First-principles data

formula	space group	system	experiment	theory	remark	result
cubic K2SiF6	Fm-3m	neutral H interstitial, 36-atom cell, from the pure elements	-	r2SCAN	doubtful: it includes the strain energy of another functional's geometry	ΔEf 2.50 eV
ordered Sc2S0.5Se1.5Te	-	substitutional arsenic on the tellurium site in a sheet, 1 in every 4 substituted	-	r2SCAN	doubtful	total magnetic moment per cell 0.256 Bohr magnetons; maximum local spin moment 0.033 Bohr magnetons
NiClI	R3m	-	-	PBE+D3(BJ)	-	length of lattice vector a 3.712 Å; lattice constant c 18.04 Å; density 5.115 g cm⁻³; average distance from each atom to its closest neighbor 2.538 Å; avg. interlayer spacing 6.012 Å
TiMoN2	P3m1	neutral molybdenum-site vacancy (site 2 of 2), calculated in a cell of 32 atoms	-	r2SCAN	-	average DOS within approximately ±0.4 eV of the Fermi level 0.493 states/eV per atom
RuNiAl2	P4/mmm	(110) surface, 4.2 Å film	-	PBE	-	average DOS within approximately ±0.2 eV of the Fermi level 0.838 states/eV per atom
TaMoS4	P-6m2	As substituting for S (next to 3 Ta), 6.25% As	-	PBE+D3(BJ)	-	average DOS within approximately ±0.4 eV of the Fermi level 0.367 states/eV per atom
AlNbO4	Cmc21	-	-	SevenNet-l3i5 (machine-learned potential)	-	maximum zone-centre phonon frequency ω_max of the modelled cell 922.8 cm⁻¹
TaWCSi	P-1	neutral tantalum-site vacancy (16-fold site), +1.2% biaxial strain in the (001) plane of the ordered structure, 24-atom supercell	-	PBEsol	-	average DOS within approximately ±0.4 eV of the Fermi level 0.402 states/eV per atom
chalcopyrite AgInSe2	I-42d	(110) surface, 6.4 Å film	-	HSEsol	-	ionization potential 6.35 eV
Hg2ZnTe3	C2	substitutional lithium on the mercury site, 1 in every 8 substituted	-	r2SCAN	-	calculated widest gap in the density of states around EF 0.737 eV; calculated occupied-unoccupied gap 0.000 eV
M'-type YTaO4	-	-	optical gap 5.1 eV (at an unstated temperature, from absorption and luminescence, on a powder)	PBEsol	-	calculated bandgap energy 3.97 eV
Cu2ZnPbS4	I-4	-	-	TPSS	doubtful: the average over energy may be far from the value at the Fermi level itself, and can even change the other way	average DOS within approximately ±0.4 eV of the Fermi level 0.340 states/eV per atom
La2TiBiO6	R3	substitutional zirconium on the titanium site, 1 in every 4 substituted	-	PBEsol	-	energy of substitution -0.80 eV
GaCCl	P-3m1	neutral chlorine antisite on the carbon site, calculated in a cell of 24 atoms	-	PBE	-	average DOS within approximately ±0.4 eV of the Fermi level 0.106 states/eV per atom
CdSiCTe	P3m1	-	-	PBEsol	-	enthalpy of formation 0.67 eV per atom
rutile TiO2	P42/mnm	(001) surface, 7.4 Å film	ionisation energy 7.57 eV (single crystal, (001) face, UPS work function plus XPS valence-band edge)	PBEsol	-	ionization potential 5.70 eV
Sb2Se3	-	2D form	-	PBE	-	length of lattice vector a 4.037 Å; lattice parameter b 10.48 Å; thickness excluding van der Waals radii 5.872 Å
In2AlAsSb2(010) slab	Imm2	19.8 Å thick layer	-	r2SCAN+D3(BJ)	-	calculated Eg (direct) 0.679 eV
InGa5N6	R3	substitutional nickel on the gallium site (site 3 of 3), 1 in every 10 substituted	-	MS2	-	calculated widest gap in the density of states around EF 0.662 eV; calculated occupied-unoccupied gap 0.662 eV
Ru3Al	Fm-3m	neutral ruthenium-site vacancy (next to 8 Ru), calculated in a cell of 32 atoms	-	LDA	-	average DOS within approximately ±0.4 eV of the Fermi level 1.175 states/eV per atom
CoNiAl2(110) slab	P4/mmm	8.2 Å thick layer	-	PBE	-	electron work function 4.80 eV
Zn2AlCr3S8	R-3m	-	-	PBE	-	isotropic Poisson ratio (VRH) 0.286; longitudinal wave velocity of the polycrystalline aggregate 6.235 km/s; shear sound speed (polycrystalline) 3.411 km/s; Debye temperature from elastic constants 431.4 K
TaC	F-43m	-	TaC (cubic face-centered, Fm-3m): formation enthalpy -34 kcal/mol	r2SCAN	-	enthalpy of formation -0.25 eV per atom
SiO2(010) slab	Cc	13.2 Å thick layer	SiO2 (amorphous): mean surface energy 0.259 J/m² (296 K, surface in air, HF solution calorimetry)	PET-OMat-S (machine-learned potential)	-	γ_surf 1.75 J m-2
SnSi2Ge3	Cm	-	-	PBEsol	-	Debye temperature from elastic constants 365.5 K
Na8Tl2ClF7Br2	Pm	-	-	PBEsol	-	average bond length from Cl to its 6 closest atoms 2.933 Å; average bond length from F to its 6 closest atoms 2.506 Å
NdB6	Pm-3m	neutral boron-site vacancy, calculated in a cell of 28 atoms	-	PBEsol	-	spin polarisation of the electronic states near the Fermi level 83.83 %; total magnetic moment per cell 13.27 Bohr magnetons; maximum local spin moment 3.057 Bohr magnetons
CuAl2-type CrSb2	I4/mcm	(101) surface, 10.6 Å film	-	r2SCAN	-	net spin moment 0.98 μB/atom
In3P2As	I-4m2	-	-	PBE	-	C44 38.68 GPa
Ge2SiC	P-4m2	neutral germanium antisite on the silicon site, calculated in a cell of 32 atoms	-	WC	-	average DOS within approximately ±0.4 eV of the Fermi level 0.078 states/eV per atom
Sc2InN3(100) slab	C2/m	13.6 Å thick layer	-	PBE	-	ionization potential 3.93 eV
MgZnCl4	C2/m	sheet, 2 layers	-	PBE+D3(BJ)	-	cleavage energy 0.21 J m-2